Computed values

Calculations on O₆SnSr₂Zr (space group I4/m) ((001)-plane biaxial strain: +2.25%, cell clamped out of plane) with vdW-DF-cx yield a computed Eg^dir of 3.627 eV.

Calculations on calcium fluoride (CaF₂) (space group Fm3̄m) ((001)-plane biaxial strain: +2.4%, cell clamped out of plane) with HSE06@PBE yield a computed Eg^dir of 9.402 eV. Experiment gives unstrained CaF2 (Fm-3m) a smallest direct gap of 12.1 eV (far-UV reflectance).

Calculations on ordered Mg₀.₅Zn₀.₅O (space group Pmn2₁) ((001)-plane biaxial strain: +1.6%, cell clamped out of plane) with DFT (PBEsol) yield a computed Eg^dir of 1.670 eV. Experiment gives Mg0.5Zn0.5O (alloy, P63mc) a band gap of 4.5 eV (film).

With HSE06@PBE, we obtain for yttrium metaborate (YB₃O₆) (space group Ibam) ((100)-plane biaxial strain: +2.4%, cell clamped out of plane) a computed Eg^dir of 7.077 eV.

With DFT (PBE), we obtain for OsAl2 (space group I4/mmm) (+0.8% biaxial strain in the (001) plane) a computed Eg^dir of 1.155 eV.

Calculations on AlN (space group F-43m) with PBE+D3(BJ) yield a computed Eg^dir of 4.124 eV. When AlN (F-43m) is measured, the smallest direct gap is 5.93 eV (film, spectroscopic ellipsometry).

With DFT (PBE), we obtain for BiI₄Li (space group Imma) (ε_biax = +0.5% in the (001) plane) a computed Eg^dir of 1.727 eV.

Calculations on orthorhombic bismuth metasilicate (space group Cmc2₁) with DFT (LDA) yield a computed Eg^dir of 2.650 eV.

With r2SCAN+rVV10, we obtain for ordered WSe₁.₇₅Te₀.₂₅ (space group P3m1) a computed Eg^dir of 1.257 eV.

With hybrid DFT (HSE06), we obtain for BiNa₃Se₃ (space group P2₁3) a computed Eg^dir of 2.647 eV.

Calculations on LaLuS₄Tl₂ (space group C2/m) (lattice fixed to that of Cs₂LaLuS₄) with HSE06@PBE yield a computed Eg^dir of 2.698 eV.

With MS2, we obtain for ordered In₀.₂₅Ga₀.₂₅Al₀.₅As₀.₂₅P₀.₅Sb₀.₂₅ (space group Pm) (sheared by +1.5% between the [001] and [010] axes) a computed Eg^dir of 0.689 eV.

With GW (G0W0@PBEsol), we obtain for MgS₃Zn₂ (space group P3m1) a computed Eg^dir of 3.517 eV.

With WC, we obtain for ordered Ga₀.₆Al₀.₄P (space group Cm) (uniaxial strain ε = -1% along [100]) a computed Eg^dir of 1.984 eV.

With HSE06@PBE, we obtain for YGa3N4 (space group Pm) a computed Eg^dir of 2.538 eV.

Calculations on STO (SrTiO₃) (space group P6₃/mmc) with DFT (PBE) yield a computed Eg^dir of 1.792 eV. Experimentally, SrTiO3 (cubic perovskite, Pm-3m) has a smallest direct gap of 3.75 eV (Γ-Γ).

Calculations on O₉Pb₃Ti₂Zr (space group Pmm2) (ε_biax = +3% in the (010) plane) with DFT (PBE) yield a computed Eg^dir of 2.367 eV.

With PBE0@PBE, we obtain for ordered Na₀.₅Li₀.₅BiF₆ (space group R3̄m) a computed Eg^dir of 5.449 eV.

Calculations on wurtzite magnesium telluride (ε_biax = -1% in the (0001) plane) with DFT (PBEsol) yield a computed Eg^dir of 2.477 eV. When unstrained MgTe (β, wurtzite, P63mc) is measured, the band gap is 3.49 eV (direct).

With HSE06@PBE, we obtain for B1 sodium fluoride a computed Eg^dir of 8.512 eV. In the lab, it shows a band gap of 11.0 eV.

With PBE0, we obtain for indium(III) antimonide-I a computed Eg^dir of 1.032 eV. In experiments on InSb (F-43m), the band gap is 0.17 eV (ZnS type, 298 K).

With DFT (LDA), we obtain for a sheet of SnPtSe4 (-2% biaxial strain in its plane) a computed Eg^dir of 1.096 eV.

Calculations on Cd₃SeTe₂ (space group P3m1) (at p = 6 GPa) with PBE+D3 yield a computed Eg^dir of 0.469 eV.

Calculations on 2H delafossite copper indium oxide with DFT (LDA) yield a computed Eg^dir of 0.844 eV.